Simulation summary

At the PET-OMAD-S (machine-learned potential) level, ScSn [Cmcm] shows a volume per atom of 22.9 Å^3/atom. At the DFT-HSE06 level, Rh2Sb [P6_3/mmc] shows a calculated bandgap energy of 0.00 eV. At the optB88-vdW level, D022 Ni3V shows a volume per atom of 11.2 Å^3/atom. In the lab, it shows a volume of 11.31 Å³/atom (diffraction). At the DFT-PBEsol level, Sr4SbAs [Cmcm] shows a Voigt–Reuss–Hill shear modulus of 22.03 GPa, a Young's modulus (Voigt–Reuss–Hill average) of 53.53 GPa, a max. Γ phonon freq. (computed cell) of 160.4 cm⁻¹, an energy of mixing ΔE_mix (reference states: Sr2Sb and Sr2As, both in space group I4/mmm) of 13.52 meV atom⁻¹, a Hill-averaged Poisson ratio of 0.215 and a v_L (polycrystal) of 3.686 km s⁻¹.